Within DFT-LDA, ZrSe2 (#164) is found to have a volume of 23.7 Å³/atom.

Within GGA-PBEsol, Co2NiPtGe2Si2 (#99) (periodic 2/2 multilayer) is found to have an energy of formation of -0.37 eV/atom.

Within HSE06@PBE, AlGaN2 (#156) (periodic 1/1 multilayer) is found to have a calculated band gap of 3.99 eV.

Within rVV10, an atomically thin sheet of LuTlPI (bilayer, 180° twist, Tl on top of Lu) is found to have a calculated smallest direct gap of 1.907 eV.

An atomically thin sheet of InGaSe2 (parallel-stacked bilayer with Se in the hollow position) was studied in DFT-LDA, where its calculated band gap equals 1.04 eV.

Within PBE+D3, a sheet of BiSbTe3 (two layers, turned 180°, Te over a deeper Te) is found to have a binding energy of the two layers of 0.331 J/m².

Within GGA-PBE, Ti4Si2PbGe (#47) (periodic 1/1 multilayer) (remark: doubtful: the cell's symmetry or starting geometry may have kept it from a lower structure) is found to have an energy of formation of -0.25 eV/atom.

YAlO3 (R-3c) was studied in GGA-PBE, where its energy of formation equals -3.26 eV/atom. Experimentally, YAlO3 (perovskite, Pnma) has a formation enthalpy of -1813.4 kJ/mol (298 K).

Within GGA-PBE, YAl2Ge2 (#164) is found to have a volume of 21.1 Å³/atom. In experiments on YAl2Ge2 (P-3m1), the volume is 20.52 Å³/atom (diffraction).

HfSiC2 (#186) was studied in MACE-MPA-0+D3(BJ) (machine-learned potential), where its energy of formation equals 0.06 eV/atom.

An atomically thin sheet of SbGaSe2S (bilayer, parallel stacking, Se over Se) was studied in PBE+D3(BJ), where its calculated band gap equals 0.50 eV.

RuCoZnGe (#216) was studied in GGA-PBEsol, where its lattice constant a equals 5.824 Å, its density equals 10.02 g/cm³, its mean distance to the nearest neighbour equals 2.522 Å and its mean distance from Ge to its 8 nearest neighbours equals 2.522 Å.

CoPdNi (#156) was studied in PET-OMat-S (machine-learned potential), where its elastic constant C44 equals 69.74 GPa and its highest zone-centre vibration of the computed cell equals 271.1 cm⁻¹.

Within SevenNet-0 (machine-learned potential), FeNiB2 (#26) is found to have an energy of formation of -0.32 eV/atom.

Ti2PdZn (P4/mmm) was studied in MACE-MPA-0 (machine-learned potential), where its energy of formation equals -0.34 eV/atom.

HfZr2MoN4 (#8) was studied in SCAN, where its density of states within about 0.4 eV of the Fermi level equals 0.451 states/eV per atom.

Within DFT-LDA, an atomically thin sheet of In2SeS (bilayer, 180° twist, S on top of Se) is found to have a calculated band gap of 1.11 eV.

Within GLLB-SC, a sheet of HfS2 (two layers, turned 180°, S over S) is found to have a calculated smallest direct gap of 2.983 eV.

Within GGA-PBEsol, wurtzite MgSe is found to have a mean electron mass of 0.19 m_e.

Within GGA-PBE, hcp Lu is found to have a lattice constant a of 3.511 Å, a lattice constant c of 5.465 Å, a density of 9.963 g/cm³, a mean distance to the nearest neighbour of 3.402 Å and a mean distance from Lu to its 12 nearest neighbours of 3.456 Å. As measured, Lu (P63/mmc) has a = 3.505, c = 5.553 Å (hexagonal) and a density of 9.85 g/cm³ (hcp, 293 K).

Within PET-OMat-S+D3(BJ) (machine-learned potential), WSeS (#160) (periodic 1/1 multilayer) is found to have a volume of 18.6 Å³/atom.

MgGeAsP (#24) (periodic 1/1 multilayer) was studied in GGA-PBE, where its mean electron mass equals 0.09 m_e.

Within r²SCAN, NiPdAgSn (#129) (periodic 1/1 multilayer) is found to have a calculated band gap of 0.00 eV.

An atomically thin sheet of MgCl2 (bilayer, parallel stacking, Cl over Cl) was studied in PBE+D3(BJ), where its calculated smallest direct gap equals 5.937 eV.